Calculated properties

Al₂Se₃ (#9); DD-RSH-CAM with spin-orbit coupling; calculated band gap E_g: 3.5 eV [experiment: band gap = 3.1 eV]
GaLiMo₂O₈ (#2); HSE06; calculated band gap E_g: 5.0 eV
Br₄₀Hg₇PbTl₂₄ (#119); HSEsol; calculated band gap E_g: 2.6 eV
defect chalcopyrite Ga₂HgSe₄; DD-RSH-CAM with spin-orbit coupling; calculated band gap E_g: 2.1 eV [experiment: band gap = 1.95 eV (defect chalcopyrite, 298 K)]
La₂O₂S₃Sn (#62); HSE06; calculated band gap E_g: 2.8 eV
BaCa₈O₃₂Sr₂₃ (#123); r²SCAN0; calculated band gap E_g: 5.6 eV
AlGaO₃ (#33); HSE06; calculated band gap E_g: 5.5 eV [experiment: AlGaO3 (alloy, R-3c): band gap = 6.45 eV (film, XPS energy-loss onset)]
LaNaS₂ (#141); DD-r²SCANH with spin-orbit coupling; calculated band gap E_g: 3.9 eV
In4As3P (P-43m); r²SCAN+rVV10; calculated band gap E_g: 0.3 eV
Li₂S₄SiSn (#121); HSE06+D3; calculated band gap E_g: 2.4 eV
Mg3Te2Se (Cc); G0W0 with spin-orbit coupling; calculated band gap E_g: 3.9 eV
1T-HfSe₂; HSE06; calculated band gap E_g: 1.2 eV [experiment: band gap = 1.13 eV (1T octahedral layered)]
Li₂₄Nb₇O₃₂Ru (#160); PBE0; calculated band gap E_g: 4.0 eV
β-Zn2V2O7 (C2/m); r2SCAN; calculated band gap E_g: 2.4 eV
N₃SeTm₄ (#166); HSE06 (remark: 4f levels left out); calculated band gap E_g: 0.0 eV
NaBaRhH6 (F-43m); HSE06; calculated band gap E_g: 4.4 eV
cubic Sc2O3 (Ia-3); r2SCAN; calculated band gap E_g: 4.4 eV [experiment: band gap = 6.3 eV]
Ba₂S₄Sn (#14); DD-r²SCANH with spin-orbit coupling; calculated band gap E_g: 3.7 eV
AgBaHoTe₃ (#63); HSE06 (remark: 4f levels left out); calculated band gap E_g: 1.4 eV
F₁₀Tl₄Zn₃ (#139); HSE06; calculated band gap E_g: 4.8 eV
Bi2GeS4 (R3m); HSE06; calculated band gap E_g: 0.6 eV
BeSe₄Zn₃ (#121); HSE06+D3; calculated band gap E_g: 3.1 eV
Mo₃Ta₅ (#123); r2SCAN; calculated band gap E_g: 0.0 eV
Pr4Pt3Te (Cmcm); HSE06 (remark: 4f levels left out); calculated band gap E_g: 0.0 eV
GaInS₃ (#169); G0W0 with spin-orbit coupling; calculated band gap E_g: 3.5 eV [experiment: band gap = 2.73 eV (imaging spectroscopic ellipsometry)]
BaCd₇Mg₈O₁₆ (#2); r²SCANh; calculated band gap E_g: 2.9 eV
Ba₂BiInS₅ (#36); HSE06 with spin-orbit coupling; calculated band gap E_g: 2.0 eV [experiment: optical gap = 1.55 eV (powder, 298 K, diffuse reflectance)]
Tl2Ca3Cl8 (R-3m); HSE06; calculated band gap E_g: 5.7 eV
Sb2Si3O9 (P63/m); DD-r²SCANH with spin-orbit coupling; calculated band gap E_g: 7.0 eV
Cu16Cd7NiSn8Te16S16 (Fmm2); r²SCAN+rVV10; calculated band gap E_g: 0.0 eV
Hf₂La₂O₇ pyrochlore; PBE0; calculated band gap E_g: 6.7 eV [experiment: Hf2La2O7 (pyrochlore, Fd-3m): optical gap = 5.55 eV (film, indirect, annealed at 950 C, transmittance Tauc plot)]
Ge₅₃Ru (#216); HSE06; calculated band gap E_g: 0.4 eV